First-principles data

α-O (C2/m), C2/m starting geometry
functional: DD-RSH-CAM
largest local magnetic moment (spin contribution): 0.720 μ_B

Cd4 Mn1 S4 Se1 (I4̄), AFM, alternating (001) planes
functional: N12
largest local magnetic moment (spin contribution): 4.181 μ_B

Mn1 Pb3 S2 Te2 (R3̄m)
functional: Hartree-Fock
largest local magnetic moment (spin contribution): 4.754 μ_B

O4 Rb3 Rh1 (I4/mmm)
functional: HSE06
largest local magnetic moment (spin contribution): 0.917 μ_B

Br6 Cs2 K1 V1 (Fm3̄m), AFM, alternating (111) planes
functional: LDA
largest local magnetic moment (spin contribution): 1.907 μ_B

Mo1 O8 Ti2 Zr1 (P422), at p = 4.5 GPa
functional: SCAN
largest local magnetic moment (spin contribution): 1.669 μ_B

MnRe2O8 (P-3m1)
functional: PBEsol
remark: not the ground state
largest local magnetic moment (spin contribution): 4.649 μ_B

Ag2 Mg1 Mn1 O4 (P2/m), (001) in-plane biaxial strain of -2.25%, no out-of-plane cell relaxation
functional: r²SCAN
largest local magnetic moment (spin contribution): 2.632 μ_B
energy relative to the unstrained structure: 11.95 meV/atom
direction-averaged in-plane stress σ_ip (positive for tension): -7.617 GPa

Am1 O2 (P4₂/mnm)
functional: PBEsol
largest local magnetic moment (spin contribution): 5.225 μ_B
ΔE vs. fluorite phase: 130.6 meV/atom

Co1 Pt2 W1 (I4/mmm), AFM, alternating (110) planes
functional: SOGGA11
largest local magnetic moment (spin contribution): 0.497 μ_B

F5 Mn1 Rb2 (P4/mmm), at the lattice parameters of Cs₂MnF₅
functional: PBEsol
largest local magnetic moment (spin contribution): 3.651 μ_B
MAE (positive for easy axis): 0.130 meV/atom
MAE density (easy axis if positive): 0.989 MJ/m³
M_orb for the most magnetic atomic species: -0.032 μ_B
lab value: F5 Mn1 Rb2 (P4/mmm): ordered moment 3.3 μB (for Mn, give or take 0.1, by neutron diffraction, on a powder)

Cu1 F6 Ti1 (I4/m)
functional: HSE06
largest local magnetic moment (spin contribution): 0.875 μ_B